DFT results

Task: estimate the DFT (r2SCAN) result for AgVO2(SeO3) (Pbcm).
Answer: volume per atom 13.7 Å³/atom

As measured, SrO2 (I4/mmm) has a volume of 13.76 Å³/atom (diffraction).
Q: What does DFT (r2SCAN) give for SrO₂ (#71)?
A: The volume per atom is 15.2 Å³/atom.

Task: estimate the DFT (r2SCAN) result for Ti₂IrSi₂ (#127).
Answer: volume per atom 14.6 Å³/atom

Task: estimate the r2SCAN+rVV10 result for Ni₂MnS₆ (#12).
Answer: volume per atom 17.6 Å³/atom

Q: What does DFT (r2SCAN) give for Mg₂CuSi₂ (#12)?
A: The volume per atom is 16.5 Å³/atom.

Q: What does r2SCAN+rVV10 give for Nb₂PdTe₆ (#12)?
A: The volume per atom is 27.3 Å³/atom.

Task: estimate the r2SCAN+U+rVV10 result for RbCo2SbCl8 (R-3).
Answer: volume per atom 26.4 Å³/atom

Task: estimate the r2SCAN+rVV10 result for PdRh₂Te₆ (#12).
Answer: volume per atom 24.4 Å³/atom

Task: estimate the DFT (r2SCAN) result for CaLa₈S₁₂ (#9).
Answer: volume per atom 23.9 Å³/atom

Q: What does DFT (r2SCAN) give for Ni₅ZnS (#123)?
A: The volume per atom is 11.2 Å³/atom.

Q: What does r2SCAN+rVV10 give for Cs₃Na₃MgI₈ (#166)?
A: The volume per atom is 43.8 Å³/atom.

Task: estimate the r2SCAN+rVV10 result for NaSrInAs2 (C2/m).
Answer: volume per atom 28.8 Å³/atom

Task: estimate the DFT (r2SCAN) result for Cs₄AgAu₃ (#25).
Answer: volume per atom 41.0 Å³/atom

Q: What does r2SCAN+rVV10 give for C₂₀H₁₂N₄S₂Se₂ (#14)?
A: The volume per atom is 11.1 Å³/atom.

Q: What does DFT (r2SCAN) give for VMnGe (#189)?
A: The volume per atom is 14.2 Å³/atom.

Q: What does DFT (r2SCAN) give for AgAuSn3 (C2/c)?
A: The volume per atom is 23.6 Å³/atom.

Task: estimate the DFT (r2SCAN) result for FeRh₂Pd (#166).
Answer: volume per atom 13.9 Å³/atom

Task: estimate the DFT (r2SCAN) result for YCo₂Cu (#160).
Answer: volume per atom 16.4 Å³/atom

Task: estimate the r2SCAN+rVV10 result for Fr2ZrAg2Po4 (C222).
Answer: volume per atom 39.1 Å³/atom

Task: estimate the DFT (r2SCAN) result for Nb₆MnCu (#139).
Answer: volume per atom 16.8 Å³/atom

Task: estimate the r2SCAN+rVV10 result for Li₂Pd(OH)₆ (#147).
Answer: volume per atom 7.2 Å³/atom

Experimentally, C24H12B2N4S4 (P-1) has a volume of 12.53 Å³/atom (173 K, diffraction).
Q: What does r2SCAN+rVV10 give for C24H12B2N4S4 (P-1)?
A: The volume per atom is 12.1 Å³/atom.

Task: estimate the DFT (r2SCAN) result for TaMn2Ni9 (P4/mmm).
Answer: volume per atom 11.5 Å³/atom

Task: estimate the DFT (r2SCAN) result for Sr₂Ir₄InSb₃ (#115).
Answer: volume per atom 21.9 Å³/atom